Computed values

Experiment gives SiC (P63mc) a Debye temperature of 1297 K (4H). Calculations on 4H-carborundum [P63mc, hexagonal] with HSE06 yield an elastic Debye temperature of 1190 K. With r2SCAN, we obtain for ScC2 [C2/c] an elastic Debye temperature of 542.0 K. With r2SCAN, we obtain for Mg5Ag6Cd [Immm, orthorhombic] an elastic Debye temperature of 284.0 K. Calculations on Pb2HgSnTe4 [P2/m] with PBEsol yield an elastic Debye temperature of 147.2 K. Calculations on SrPbTeO6 [P312] with PBEsol yield an elastic Debye temperature of 334.6 K. With r2SCAN, we obtain for TiMoIr2Co4 [Amm2] an elastic Debye temperature of 490.3 K. Calculations on Ta6WMo5 [Immm] with r2SCAN yield an elastic Debye temperature of 297.4 K. Calculations on Lu5BiSe4 [Immm, orthorhombic] with PBEsol yield an elastic Debye temperature of 209.3 K. Calculations on RbKNaAs [P63mc, hexagonal] with r2SCAN yield an elastic Debye temperature of 196.8 K. With r2SCAN, we obtain for Cd4MgSTe4 [R3m] an elastic Debye temperature of 173.8 K. With PBEsol, we obtain for plutonium telluride [Pm-3m, cubic] an elastic Debye temperature of 205.9 K. With PET-MAD-S 1.6 (machine-learned potential), we obtain for Zr6GeSb2 [P-62c, hexagonal] an elastic Debye temperature of 299.9 K. Calculations on lanthanum scandium oxide [Imma, orthorhombic] with PBEsol yield an elastic Debye temperature of 517.4 K. With PBEsol, we obtain for Nb2Mg [I4/mmm, tetragonal] an elastic Debye temperature of 336.2 K. In experiments on NbO2 (I41/a), the Debye temperature is 591 K (single crystal, 295 K, from elastic constants, ultrasonic pulse transit times). With PET-OMat-S (machine-learned potential), we obtain for niobium(IV) oxide [I41/amd, tetragonal] an elastic Debye temperature of 493.2 K. With PET-MAD-S 1.6 (machine-learned potential), we obtain for Ga4AlSb5 [Cm, monoclinic] an elastic Debye temperature of 247.6 K. With HSE06, we obtain for WNi3 [Pmmn, orthorhombic] an elastic Debye temperature of 427.5 K. Calculations on Ca2MgS3 [P-3m1, trigonal] with WC yield an elastic Debye temperature of 482.9 K. In the lab, NbB2 (P6/mmm) shows a Debye temperature of 846 K (polycrystal, calorimetric, low-temperature specific heat). With r2SCAN, we obtain for AlB2-type NbB2 [P6/mmm] an elastic Debye temperature of 872.6 K. Calculations on La3Cd2Sn4 [C2/m, monoclinic] with PBEsol yield an elastic Debye temperature of 209.1 K. With GFN1-xTB (tight binding), we obtain for Ga5PAs3Sb [Imm2] an elastic Debye temperature of 275.3 K. Calculations on Ca3Mg2Cu2P4 [P-3m1, trigonal] with PBEsol yield an elastic Debye temperature of 477.9 K. With r2SCAN, we obtain for WGe [P4/nmm, tetragonal] an elastic Debye temperature of 431.3 K. Calculations on SnGe3Si6 [Imm2, orthorhombic] with MACE-MPA-0 (machine-learned potential) yield an elastic Debye temperature of 355.9 K. Calculations on Hf2SnO [Cc, monoclinic] with PBEsol (remark: doubtful: it relaxed to a cell whose proportions differ from the given one's by over 8%) yield an elastic Debye temperature of 266.2 K. Calculations on MgInAlTe4 [I-4] with PBEsol yield an elastic Debye temperature of 181.4 K. Calculations on scandium monosulphide [P63/mmc, hexagonal] with PBEsol yield an elastic Debye temperature of 554.2 K. With PBEsol, we obtain for CaCoIn [Pnma, orthorhombic] an elastic Debye temperature of 264.1 K. With PBEsol, we obtain for Nb2Ir2GaBi [I-42d] (on the lattice of Nb2Co2GaBi) an elastic Debye temperature of 316.7 K. Calculations on Sn2SeO5 [P-421c] with PBEsol yield an elastic Debye temperature of 201.3 K. Calculations on GdSbO4 [P2/c, monoclinic] with PBEsol yield an elastic Debye temperature of 438.6 K. With PBEsol, we obtain for Rb2PdF3Cl [Amm2, orthorhombic] an elastic Debye temperature of 190.4 K.